First-principles data

According to GGA-PBEsol, ZrAl3-type Pd3In (+1% biaxial strain in the (100) plane) has a volume of 15.7 Å³/atom.
When AgAlS2 (I-42d) is measured, the band gap is 3.13 eV (single crystal, room-temperature gap). According to WC, AgAlS2 (space group P3m1) has a calculated smallest direct gap of 1.851 eV.
At the HSE level, Zr2O (space group P-3m1, #164) shows a volume of 15.9 Å³/atom.
At the HSE level, La2Mn2O3S2 (space group I4/mmm, #139) (remark: not the ground state) shows a magnetic moment of 1.11 μB/atom.
At the r2SCAN+D3(BJ) level, Au2P2SeS3 (space group Cm, #8) shows a mean distance from S to its nearest neighbour of 2.113 Å and a mean distance from Se to its nearest neighbour of 2.159 Å.
According to PET-OMAD-S (machine-learned potential), MgSnO3 (space group C2/m, #12) has a volume of 11.8 Å³/atom.
According to r2SCANh, BaGaAlSe4 (space group P4/nbm, #125) has a calculated band gap of 2.93 eV.
At the GGA-PBEsol level, TiNb3Pd8 (space group Immm, #71) shows a bulk modulus of 210 GPa.
According to PBEsol+DMFT, TiNb2Co (space group Imm2, #44) has a largest lasting moment of a d shell in the paramagnet of 0.523 μB, a largest instantaneous moment of a d shell of 1.773 μB and a mass enhancement of the quasiparticles of 1.482.
As measured, CdAl2S4 (I-4) has a volume of 22.82 Å³/atom (diffraction). At the GGA-PBEsol level, CdAl2S4 (space group P-42m, #111) shows a volume of 22.0 Å³/atom.
According to r²SCAN, CaScTaIr2 (space group I-4m2) has a resistivity times mean free path, ρλ (along c) of 17.90 10⁻¹⁶ Ω m².
At the GGA-PBEsol level, RbLiTeO4 (space group I-4) shows a formation energy of -1.47 eV/atom.
At the HSE level, Pd5Pb (space group R32, #155) (remark: without LO-TO splitting) shows a highest zone-center phonon of 188 cm-1.
According to SevenNet-l3i5 (machine-learned potential), LaAuOSe (space group P4/nmm, #129) has a formation energy of -1.83 eV/atom.
According to BEEF-vdW, ZrTi2ZnIn2 (space group I4/mmm, #139) has a volume of 19.2 Å³/atom.
At the HSE level, PbSnSSe (space group Cm, #8) shows an electron effective mass of 0.25 m_e.
At the PET-OMat-S (machine-learned potential) level, BaSrCa2Au4Ag4 (space group C2/m, #12) shows a transverse speed of sound in a polycrystal of 1.307 km/s and an elastic Debye temperature of 148.2 K.
At the rSCAN level, CuAu-I-type MnPd shows a magnetic moment of 0.00 μB/atom.
According to SevenNet-0 (machine-learned potential), MgCdZn2O4 (space group Cmmm) (+0.75% shear strain between [010] and [001]) has an energy relative to the unstrained cell of 0.062 meV/atom and a shear stress of 0.255 GPa.
At the revTPSS level, NiAs-type PtSn (space group P63/mmc) (-1.5% biaxial strain in the (0001) plane) shows a density of states within about 0.2 eV of the Fermi level of 0.352 states/eV per atom, a mean Fermi velocity of 9.884 10⁵ m/s, an energy relative to the unstrained cell of 7.940 meV/atom and a mean in-plane stress, positive in tension of -4.284 GPa.
According to HSE12s, CdI2-type VTe2 (+4.5% shear strain between [1-100] and [11-20]) has a magnetic moment of 0.56 μB/atom.
At the r2SCAN+SOC level, Na2InAlSeS3 (space group P1, #1) shows a volume of 25.3 Å³/atom.
When unstrained ZnSiO3 (C2/c) is measured, the volume is 11.05 Å³/atom (diffraction). At the MS1 level, ZnSiO3 ilmenite (-0.75% uniaxial strain along [1-100]) shows a volume of 9.1 Å³/atom.
At the GGA-PBEsol level, Fr5CuO2Te (space group P4/mmm) (-3% biaxial strain in the (110) plane, other dimensions held) (remark: without LO-TO splitting) shows a highest zone-center phonon of 634 cm-1.
According to LDA, W2SiGe3 (space group C2) (remark: doubtful: it includes the strain energy of another functional's geometry) has a formation energy of 0.02 eV/atom.
At the rSCAN level, V5W3 (space group Cmmm) shows a density of states within about 0.2 eV of the Fermi level of 1.095 states/eV per atom.
According to HSE, RbClF2 (space group C2/m, #12) has a calculated band gap of 5.51 eV.
Experimentally, BaAl2O4 (P63) has an optical gap of 6.5 eV (roughly, at 10 K, by ultraviolet excitation spectroscopy, on a powder). At the GGA-PBEsol level, paraelectric BaAl2O4 (+3.6% shear strain between [1-100] and [0001]) shows a calculated band gap of 4.10 eV.
Experimentally, Fe3Pt (Pm-3m) has a saturation moment per atom of 2.24 μB (Cu3Au type, 0 K, ordered state). At the SCAN level, L12 Fe3Pt (space group Pm-3m) shows a magnetic moment of 2.33 μB/atom.
Experimentally, unstrained CaFeOS (P63mc) has a volume of 17.29 Å³/atom (293 K, diffraction). At the HISS level, CaFeOS (space group P2_1, #4) (+2.4% biaxial strain in the (100) plane) shows a volume of 18.4 Å³/atom.
At the SevenNet-l3i5 (machine-learned potential) level, HgBe3S3Te (space group R3m, #160) shows a volume of 20.5 Å³/atom.
According to HSE06+BSE, RbCa2O6I (space group R-3, #148) has a binding energy of the lowest direct exciton of 1.688 eV and a refractive index at 589 nm with excitons of 1.857.